When Ti2Mo8AlNi [P-1] (at 3 GPa) is calculated with PET-OMat-S (machine-learned potential), the volume is 15.2 Å³ per atom.
We ran GGA-PBEsol on CuMnO2 [P-1] and found that its volume is 11.2 Å³ per atom. As measured, CuMnO2 (C2/m) has a volume of 11.38 Å³/atom (diffraction).
When Mo2SSeTe2 [R3m] is calculated with r2SCAN+D3(BJ), the volume is 21.9 Å³ per atom.
When InAl2B5N8 [P3m1] is calculated with r2SCAN+D3(BJ)-ATM, the volume is 11.1 Å³ per atom.
When AgSnSb [P3m1] (+1% biaxial strain in the (0001) plane) is calculated with LAK, the volume is 29.1 Å³ per atom.
When In2GaAs3 [P-4m2] is calculated with r²SCAN, the volume is 26.5 Å³ per atom.
We ran BLYP+D3(BJ) on Cs2NaP [P6_3/mmc] and found that its volume is 36.9 Å³ per atom.
We ran PET-OMat-S (machine-learned potential) on CrFeIr2 [P2/m] and found that its volume is 12.7 Å³ per atom.
When VSi2C3 [Cm] is calculated with GGA-PBEsol, the volume is 10.8 Å³ per atom.
When Y2Au2ZnHg2 [P-1] (P-1 order with 25% unlike pairs) is calculated with PET-MAD-S 1.6 (machine-learned potential), the volume is 21.7 Å³ per atom.
When ZnO2 [I4_1/amd] is calculated with DFT-LDA, the volume is 11.2 Å³ per atom.
We ran MACE-MPA-0 (machine-learned potential) on Pd3Co [P63/mmc] (+1.5% biaxial strain in the (0001) plane) and found that its volume is 14.8 Å³ per atom.